Within PET-OMat-S (machine-learned potential), Pt2Si3 [P63/mmc] is found to have an atomic volume of 16 Å^3/atom. Within PBE, WMoGe2Si2 [P4mm] (-0.5% uniaxial strain along [110]) is found to have a calculated E_g of 0.0 eV. NaO3Cl [P21/m] was studied in PBEsol+D3, where its calculated E_g equals 4.7 eV. Li2HgGeO4 [C2221] (+1.5% uniaxial strain along [010]) was studied in SevenNet-0+D3(BJ) (machine-learned potential), where its energy difference ΔE with respect to the unstrained lattice equals 0.697 meV/atom and its σ_uniaxial (tensile > 0) equals 1.186 GPa. Within LDA, zinc-blende GaSb is found to have an atomic volume of 28 Å^3/atom. Cd3Se3O10 [P21] (-1.5% equibiaxial strain in (010)) was studied in PBE0@PBE, where its calculated direct band gap equals 5.758 eV. In the lab, unstrained Cd3Se3O10 (P21) shows a band gap of 4.39 eV (298 K, UV-vis diffuse reflectance). litharge (PbO) was studied in r2SCAN+rVV10 (remark: without LO-TO splitting), where its highest-frequency Γ mode without LO–TO splitting equals 441 cm⁻¹. ilmenite NaSbO3 [R-3] (biaxially strained by +2.4% in the (0001) plane, cell otherwise fixed) was studied in PBE (remark: without LO-TO splitting), where its highest-frequency Γ mode without LO–TO splitting equals 599 cm⁻¹.